Calculated properties

formula; symmetry; case; experimental value; method; remark; result
Cd₃BeTe₄; R3m; -; -; HSE06; -; calculated smallest direct gap 1.842 eV
CaTiN2O8; P-3; -; -; HSE06; -; "calculated smallest direct gap 3.787 eV; hole mass (harmonic mean over directions) 1.505 m_e"
CaTiP₂O₈; C2/m; (100) biaxial strain, ε = +2.4%; -; HSE06; -; "calculated smallest direct gap 4.055 eV; median energy of the optical transitions 11.32 eV"
Tl₂PdF₃Br; Amm2; applied [001]–[100] shear of +6.75%; -; B3PW91; -; calculated smallest direct gap 3.226 eV
LuCuO2; P63/mmc; -; -; HSEsol; -; calculated smallest direct gap 4.090 eV
InS; Pnnm; uniaxially strained by +1.5% along [001], zero transverse strain; unstrained InS (orthorhombic, Pnnm): smallest direct gap 2.58 eV (single crystal, 10 K, optical absorption); WC; doubtful: a control may not isolate what it is meant to, or may not be quite as described; calculated smallest direct gap 1.676 eV
La₄Sc₃InO₁₂; P-1; in the unit cell of La₄InGa₃O₁₂; -; r²SCANh; -; calculated smallest direct gap 5.977 eV
Tl₂InBr₄Cl; I4mm; in the unit cell of Cs₂InBr₄Cl; -; PBEsol; -; calculated smallest direct gap 2.788 eV